Simulation summary

formula  symmetry  case  method  atomic volume [Å³ per atom]  lab value
cubic SrSnO3  Pm-3m, No. 221  -  PBEsol  13.3  SrSnO3 (Pnma): volume 13.13 Å³/atom (diffraction)
ordered SnS1.5Se0.5  P3m1, No. 156  -0.75% biaxial strain in the (0001) plane  PBE+D3(BJ)  23.1  -